{"compound": "rock-salt yttrium antimonide", "system": "using the YBi cell parameters", "method": "GGA-PBE", "remark": "without LO-TO splitting", "highest Γ-point phonon frequency [cm^-1]": 138}
{"compound": "ordered In0.75Ga0.25N", "space_group": "Pm, #6", "system": "+1.2% shear deformation between [010] and [100]", "method": "PBEsol0", "computed band gap [eV]": 1.70}
{"compound": "InBN2", "space_group": "Cm, #8", "system": "[010] axis strained uniaxially by +1%", "method": "TPSS", "remark": "doubtful: the gap is so narrow that the bands may be crossed or inverted", "computed direct band gap [eV]": 0.202}
{"compound": "ZrNb2N3", "space_group": "P-3m1, #164", "system": "at a pressure of 2 GPa", "method": "GGA-PBE", "density of states N(E) averaged over approximately E_F ± 0.2 eV [states/eV per atom]": 0.397}
{"compound": "CdAuP3", "space_group": "C2/m", "method": "SevenNet-0 (machine-learned potential)", "average volume per atom [Å³/atom]": 20.5}
{"compound": "MoSeTe", "space_group": "P-6m2, #187", "method": "GW (G₀W₀@PBE)", "computed direct band gap [eV]": 1.018}
{"compound": "ordered Si0.5Ge0.5", "space_group": "R-3m, #166", "system": "biaxially strained by +1% in the (0001) plane", "method": "GGA-PBE", "average volume per atom [Å³/atom]": 22.5}
{"compound": "zinc selenide", "space_group": "P4/nmm, #129", "method": "r2SCAN+D3(BJ)", "average volume per atom [Å³/atom]": 22.1, "lab value": "ZnSe (F-43m): volume 22.76 Å³/atom (diffraction)"}
{"compound": "alpha-Ti3C2Al", "method": "GGA-PBEsol", "theoretical density [g/cm3]": 4.331, "mean distance to the closest neighbouring atom [Å]": 2.216, "unit cell dimension a [Å]": 3.051, "c-axis length [Å]": 18.51, "mean distance d_avg of the 6 nearest atoms from the Al site [Å]": 2.880, "lab value": "density 4.21 g/cm³, a = 3.07 Å (powder, X-ray diffraction)"}
{"compound": "rhodium silicide", "space_group": "P21/c, #14", "system": "[001] axis strained uniaxially by -2.4%", "method": "GGA-PBE", "unit cell dimension a [Å]": 4.637, "unit cell dimension b [Å]": 4.643, "c-axis length [Å]": 5.501, "theoretical density [g/cm3]": 8.120, "mean distance to the closest neighbouring atom [Å]": 2.414, "smallest first-neighbour distance of silicon [Å]": 2.414, "lab value": "RhSi (P21/c): a = 4.589, b = 4.573, c = 5.524 Å (powder, on the paper's own axes); unstrained RhSi (B20, P213): density 8.3 g/cm³"}
{"compound": "SrLa2Sn3O9", "space_group": "P-3m1, #164", "system": "at a pressure of 5 GPa", "method": "GGA-PBEsol", "average volume per atom [Å³/atom]": 13.8}
{"compound": "MgZnSe2", "space_group": "P63mc", "system": "at 2 GPa", "method": "MACE-MPA-0+D3(BJ) (machine-learned potential)", "average volume per atom [Å³/atom]": 23.7}